Calculated properties

Task: estimate the MACE-MPA-0 (machine-learned potential) result for Ca4Zr3O10 (I4/mmm, no. 139).
Answer: average volume per atom 15 Å³/atom

Q: What does LDA give for Cu3Ga2Sb (P4/mmm, no. 123)?
A: The average volume per atom is 15 Å³/atom.

Task: estimate the SevenNet-l3i5+D3(BJ) (machine-learned potential) result for Na2H4InO4F (P4/nmm, no. 129).
Answer: average volume per atom 12 Å³/atom

Task: estimate the r²SCAN result for HfTi3O8 (Immm, no. 71) (uniaxial strain ∥ [100]: -0.8%).
Answer: average volume per atom 11 Å³/atom

Task: estimate the r²SCAN result for TiTaIrNi5 (Pmm2, no. 25) (under biaxial strain of -1.5% in the (010) plane).
Answer: average volume per atom 12 Å³/atom

Q: What does HSE give for PtFeCo6 (Cmmm) (remark: doubtful)?
A: The average volume per atom is 13 Å³/atom.

Task: estimate the HSE result for RbHgTlCl6 (P312, no. 149).
Answer: average volume per atom 33 Å³/atom

Q: What does r²SCAN give for Si6CSn4Ge (P1, no. 1) (under biaxial strain of -1.5% in the (010) plane)?
A: The average volume per atom is 22 Å³/atom.

Q: What does GGA-PBEsol give for CdSbP (R3m, no. 160)?
A: The average volume per atom is 23 Å³/atom.

Q: What does HSE06+D3(BJ) give for C5H5BO4 (P21/c, no. 14) (under biaxial strain of -2.4% in the (001) plane)?
A: The average volume per atom is 10 Å³/atom.
In the lab, unstrained C5H5BO4 (P21/c) shows a volume of 10.04 Å³/atom (100 K, diffraction).

Q: What does rVV10 give for C4N5S3 (P-1, no. 2) (uniaxial strain ∥ [010]: +2%)?
A: The average volume per atom is 14 Å³/atom.
Measurements on unstrained C4N5S3 (P-1) find a volume of 13.91 Å³/atom (293 K, diffraction).

Task: estimate the GGA-PBEsol result for Ba2PtO2F2 (I4/mmm, no. 139) (under biaxial strain of -2.4% in the (110) plane).
Answer: average volume per atom 16 Å³/atom